Computed values

According to DFT-HSE06, CaReF6 (R-3) (-1.6% uniaxial strain along [0001]) (remark: doubtful: the cell may not be fully relaxed) has a computed band gap of 4.05 eV.
At the M06-SX level, Zn2CrAl3O8 (R-3m) shows a computed band gap of 5.76 eV.
According to DFT-HSE06, the vanadium telluride VTe2 (P-6m2) (on the lattice of MoTe2) has a computed band gap of 0.65 eV.
According to DFT-HSE06, SrBiPO6 (P312) has a computed band gap of 3.20 eV.
According to HISS, CO2 (Pbcn) has a computed band gap of 9.33 eV.
At the PBEsol+DMFT level, the potassium molybdenum bromide KMoBr6 (R-3m) shows a computed band gap of 0.00 eV.
At the rMS-RPBEl level, Sr2CdAuZn4 (Pm) shows a computed band gap of 0.00 eV.
At the r2SCAN+rVV10 level, the lanthanum nickel oxide LaNiO3 (P4/mbm) shows a computed band gap of 0.00 eV. Experimentally, LaNiO3 (R-3c) has a band gap of 0 eV (a metal, no gap).
At the DFT-HSE06 level, Sc2Al3SiGe (P-1) (+4.5% biaxial strain in the (001) plane, other dimensions held) shows a computed band gap of 0.00 eV.
At the BLYP level, Nb3Te5 (P1) shows a computed band gap of 0.00 eV.
According to vdW-DF-C09, the magnesium scandium tin oxide MgSc2SnO (P4/mmm) has a computed band gap of 0.00 eV.
According to DFT-r2SCAN, the Ni-Mo-Ir compound NiMo5Ir2 (P-4m2) (on the lattice of TiMo5Ir2) has a computed band gap of 0.00 eV.
At the WC+SOC level, a sheet of Re2S2SeTe (on the lattice of W2S2SeTe) shows a computed band gap of 0.00 eV.
At the DFT (LDA) level, BaCa3Ge4O12 (Pm) (-1.2% biaxial strain in the (100) plane) shows a computed band gap of 1.35 eV.
According to HSE06@PBE, the zinc gallium aluminum sulfide ZnGaAlS4 (I-4) has a computed band gap of 4.01 eV.
According to DFT-HSE06, the Mg-Y-Ga compound MgY3Ga2 (P4/mmm) has a computed band gap of 0.00 eV.
At the DFT-r2SCAN level, the Mn-Rh-Cd compound MnRh2Cd4 (P4/mmm) (on the lattice of MnRh2Ga4) shows a computed band gap of 0.00 eV.
According to DFT-r2SCAN, the Mn-Fe-Ni compound Mn2Fe3Ni2 (I4mm) (-1% biaxial strain in the (110) plane) (remark: doubtful) has a computed band gap of 0.00 eV.
At the evGW@r2SCAN level, CdPb4S5 (I4/mmm) (-2% uniaxial strain along [100]) shows a computed band gap of 1.13 eV.
At the DFT-r2SCAN level, scheelite-type ScVO4 (+1% biaxial strain in the (001) plane) shows a computed band gap of 2.71 eV. As measured, unstrained ScVO4 (I41/amd) has an optical gap of 3.49 eV (77 K, lowest band of the luminescence excitation spectrum).
At the PBEsol+DMFT level, the manganese iron rhodium germanide MnFeRhGe (F-43m) shows a computed band gap of 0.00 eV.
At the DFT-PBEsol level, the sodium barium phosphide NaBaP (F-43m) shows a computed band gap of 1.14 eV.
At the vdW-DF2 level, Sn4GeSiC2 (Pm) shows a computed band gap of 0.00 eV.
According to DD-PBE0, C18H10Cl2 (P-1) has a computed band gap of 2.52 eV.